Simulation summary

Stillinger-Weber (force field) gives wurtzite GaN in P63mc (-2% uniaxial strain along [1-100]) (remark: without LO-TO splitting) an ω_max(Γ) of 874 cm^-1. Experimentally, unstrained GaN (P63mc) has a highest zone-centre phonon of 692 cm⁻¹ (300 K, inelastic x-ray scattering).

DFT-PBEsol predicts that orthorhombic TiWO4 in Cmmm (+2% equibiaxial strain in (010)) has a N(E) within ~0.2 eV of EF of 0.642 states/eV per atom, a strain energy of 15.73 meV per atom and an average in-plane normal stress (+ tensile, − compressive) of 11.52 GPa.

DFT-r2SCAN predicts that trigonal titanium orthosilicate in P-3m1 has a calculated energy gap of 3.73 eV.

PBEsol+SOC predicts that rhombohedral Sb in R-3m (remark: doubtful) has a N(E) within ~0.4 eV of EF of 0.161 states/eV per atom.